{"formula": "InAl2N3", "sg": "P3m1", "case": "neutral N vacancy (site 3 of 6), 48-atom cell", "xc": "hybrid DFT (HSE06)", "remark": "doubtful", "net magnetic moment of the simulation cell (spin only) [μ_B]": 0.500, "largest atomic spin magnetic moment [μ_B]": 0.061}
{"formula": "MgTaNbO6", "sg": "P-421m, tetragonal", "case": "(100) facet, film thickness 4.7 Å", "xc": "DFT (r2SCAN)", "⟨dNN⟩ [Å]": 1.871, "distance between the top and bottom atomic planes of the slab [Å]": 4.392, "minimum interatomic distance [Å]": 1.789}
{"formula": "Sc6Al3InN10", "sg": "Pm, monoclinic", "xc": "DFT (PBE)", "hole effective mass mh* harmonically averaged over directions [m₀]": 0.688}
{"formula": "In6Te3Se2S", "case": "2D form", "xc": "DFT (r2SCAN)", "theoretical band-gap energy [eV]": 1.8}
{"formula": "3R-molybdenum(IV) telluride", "case": "2D form, 1L", "lab value": "MoTe2 (P63/mmc): electron affinity = 4.14 eV (film, 5.6 nm, UPS valence edge combined with the Tauc gap)", "xc": "HSE06@PBE", "electron affinity [eV]": 3.3}
{"formula": "Si3GeO8", "sg": "P1", "case": "neutral O vacancy (site 2 of 8), 24-atom cell", "xc": "DFT (r2SCAN)", "theoretical largest energy gap near the Fermi level [eV]": 4.867, "theoretical E_gap (HOMO-LUMO) [eV]": 4.867}
{"formula": "InAl4GaN6", "sg": "Cm", "xc": "MACE-MPA-0 (machine-learned potential)", "GH [GPa]": 98.76, "E_VRH [GPa]": 249.1, "highest Γ-point phonon frequency of the simulation cell [cm-1]": 772.8, "excess enthalpy over a mechanical mixture of Cm InGa5N6 and Cm InAl5N6 [meV/atom]": -5.058, "νH": 0.261, "Vickers hardness predicted by an empirical model [GPa]": 14.91}
{"formula": "Pb2Si3C5", "sg": "C2, monoclinic", "xc": "DFT (PBE)", "electron band mass [m₀]": 0.31}
{"formula": "TaSnSe4", "sg": "P2/m, monoclinic", "xc": "r²SCAN+rVV10", "atomic volume [A^3/atom]": 25}
{"formula": "Y2ScInN4", "sg": "C2/m, monoclinic", "case": "(010) facet, film thickness 8.4 Å", "xc": "DFT (PBEsol)", "⟨dNN⟩ [Å]": 2.209, "distance between the top and bottom atomic planes of the slab [Å]": 6.708, "minimum interatomic distance [Å]": 2.117}
{"formula": "4H-carborundum", "lab value": "SiC (cubic, F-43m): smallest direct gap = 6.0 eV (300 K)", "xc": "hybrid DFT (HSE06)", "theoretical Eg (direct) [eV]": 4.441}
{"formula": "ordered W0.5Mo0.5Te2", "sg": "Pmn21, orthorhombic", "case": "2D form, 2L", "xc": "DFT (PBE)", "electronic density of states near the Fermi level (within about 0.2 eV) [states/eV per atom]": 0.234}